DFT results

Mg7Hg4Zn4GeS16 in I-4, (114) surface by r²SCAN -> specific surface energy 0.44 J/m²
SiTeS in P2_1/c by DD-r²SCANH with spin-orbit coupling -> DD-r2SCANH minimum direct gap minus fundamental gap 0.08 eV
lanthanum bismuthide (LaBi) in Fm-3m, (100) surface plane by r²SCAN -> r2SCAN molecular adsorption energy of NH3 -0.84 eV
MAX-phase Ti2GaC by r²SCAN -> crystal density 5.41 g/cm3, energy above the convex hull of competing phases -18 meV/atom, crystal binding energy relative to isolated atoms 5.81 eV/atom, Fermi-level density of states 0.31 per eV per atom
(NO2)2(S3O10) in Cc by r²SCAN+rVV10 -> net spin moment 0.00 μ_B/atom
Ba3Ti3O6(BO3)2 in P-62m by HSE -> calculated electronic band gap 3.76 eV
La2Zn2O5 in Pnma by DD-RSH-CAM with spin-orbit coupling -> calculated DD-RSH-CAM minimum direct gap minus fundamental gap 0.00 eV
ScAlGe in Cmcm by r²SCAN -> shear elastic modulus 63 GPa, Young's modulus 155 GPa
ScTi2VC3N in Amm2 by r²SCAN -> crystal density 4.96 g/cm3, energy above the convex hull of competing phases 139 meV/atom, crystal binding energy relative to isolated atoms 6.76 eV/atom, Fermi-level density of states 0.29 per eV per atom
NbSeS in R3m by r²SCAN+rVV10 -> volume per atom 21.1 Å³/atom
BaCu2O2 in I4_1/amd by r²SCAN -> ion-clamped dielectric constant (r²SCAN) 5.54
CuZn2InSe4 in I-4 by HSE -> calculated electronic band gap 1.44 eV
Heusler Rh2CuSn in Fm-3m by r²SCAN -> enthalpy of formation -0.37 eV/atom
CuIn2AsS2 in I-4m2 by r²SCAN+rVV10 -> incompressibility 70 GPa
Ca7Pt24GeO48 in Cmmm by GGA-PBEsol -> enthalpy of formation -1.09 eV/atom
Ni2Bi3 in C2/m by r²SCAN -> enthalpy of formation 0.09 eV/atom
HfMoAl in Amm2, (100) surface plane by RPBE -> energy of adsorption of CO (GGA-RPBE) -2.085 eV
bismuth diselenide (BiSe2) in C2/m by r²SCAN+rVV10 -> crystal density 7.30 g/cm3, energy above the convex hull of competing phases 15 meV/atom, crystal binding energy relative to isolated atoms 3.00 eV/atom
ScIn3N4 in Cm by HSE -> calculated smallest valence-to-conduction band separation at the same k-point 1.73 eV, calculated band gap including spin-orbit coupling 1.73 eV
Ti12Ga8N3S in R32, non-spin-polarized by r²SCAN -> volume per atom 13.9 Å³/atom
Nb4SiC2 in P63/mmc, (10-11) surface by r²SCAN -> electron work function 3.88 eV
GeSi3 in P-4m2, Al interstitial by the study of a defect (r²SCAN, against HSE06's band edges) -> defect formation energy E_f (E_F at midgap, most favorable chemical potentials) 2.65 eV, interstitial E_f at E_F = E_g/2 (elemental chemical potential) 2.65 eV
Ba2TiO4 in I4/mmm, neutral O vacancy, O-rich by r²SCAN -> defect formation energy 4.90 eV
BaCu9Si4 in I4/mcm, (101) surface plane by r²SCAN -> specific surface energy 1.42 J/m²
cubic BaSnO3 in Pm-3m by evGW0 from r²SCAN -> evGW0 direct band gap 3.74 eV [experimental value: smallest direct gap 3.57 eV (cubic perovskite, single crystal, 300 K, STEM-EELS)]
TlGeI3 in Pnma by r²SCAN+rVV10 -> crystal density 6.09 g/cm3, energy above the convex hull of competing phases -3 meV/atom, crystal binding energy relative to isolated atoms 2.64 eV/atom
CeGa2 in P6/mmm by r²SCAN -> net spin moment 0.35 μ_B/atom [experimental value: saturation moment per atom 0.4667 μB]
Mn7Si3O14 in P2_1, neutral O vacancy defect by r²SCAN -> M_tot(with vacancy) − M_tot(pristine) 0.00 μ_B
V2ZnC MAX phase by r²SCAN -> crystal density 6.31 g/cm3, energy above the convex hull of competing phases 6 meV/atom, crystal binding energy relative to isolated atoms 5.04 eV/atom, Fermi-level density of states 0.42 per eV per atom
scandium dioxide (ScO2) in C2/m by r²SCANh -> net spin moment 0.00 μ_B/atom
alpha-platinum dioxide in P-3m1 by rev-vdW-DF2 -> net spin moment 0.00 μ_B/atom
NaVF6 in C2/m by r²SCAN -> crystal density 2.51 g/cm3, crystal binding energy relative to isolated atoms 4.41 eV/atom